First-principles data

Crystal; Symmetry; Case; Functional; Remark; Result; lab value
LaZrCo2Si2; P-3m1; -3% biaxial strain in the (0001) plane; GGA-PBEsol; without LO-TO splitting; maximum zone-center phonon frequency (no LO-TO splitting) 370 1/cm; -
AgZnGaSe3; Cm; -; PET-MAD-S 1.6 (machine-learned potential); -; bulk modulus 55 GPa; -
B2 NiMn; -; -; DFT-LDA; -; net magnetic moment μ 2.15 μB per atom; -
Ta2RuRh; Fm-3m; -; GGA-PBEsol; without LO-TO splitting; maximum zone-center phonon frequency (no LO-TO splitting) 137 1/cm; -
roquesite (copper indium sulfide); -; -2% biaxial strain in the (100) plane; B3LYP; -; volume 22.3 Å^3/atom; unstrained CuInS2 (I-42d): volume 21.20 Å³/atom (diffraction)
ScCuSTe; C2/m; -; GGA-PBEsol; -; bulk modulus 57 GPa; -
CsVTe2; C2/c; -; r²SCAN; -; lowest ω_opt(Γ) (< 0 if imaginary) 28.00 1/cm; -
CsLiZrF6; P312; -; r²SCAN; -; ε(0) 6.1; -
TiNbV4; F-43m; on the lattice of TiNbCr4; r²SCAN; without LO-TO splitting; maximum zone-center phonon frequency (no LO-TO splitting) 404 1/cm; -
Ba2LaHfO6; C2/m; -; GGA-PBEsol; -; formation energy per atom -3.03 eV atom⁻¹; -
Rb2TaSCl5; I4mm; -; rev-vdW-DF2; -; bulk modulus 17 GPa; -
strontium carbonate; Ama2; -; DFT-LDA; doubtful; harmonic mean of the directional hole effective masses 2.886 m_e; -
Mn5Fe3; R32; -; r²SCAN; doubtful; "density ρ 7.073 g/cm³; average distance from each atom to its closest neighbor 2.417 angstrom; unit-cell parameter a 6.644 angstrom; unit-cell parameter c 8.148 angstrom; average bond length from Mn to its 12 closest atoms 2.674 angstrom; average bond length from Fe to its 12 closest atoms 2.700 angstrom"; -
ZrW3Se7Te; P3m1; -; HSE06+D3(BJ); -; formation energy per atom -0.69 eV atom⁻¹; -
In2MnCdF6; Fm-3m; -; MACE-MPA-0 (machine-learned potential); not the ground state; lowest ω_opt(Γ) (< 0 if imaginary) -50.32 1/cm; -
TiZrMoSi6; P2; -; HSE; -; computed band-gap energy 0.00 eV; -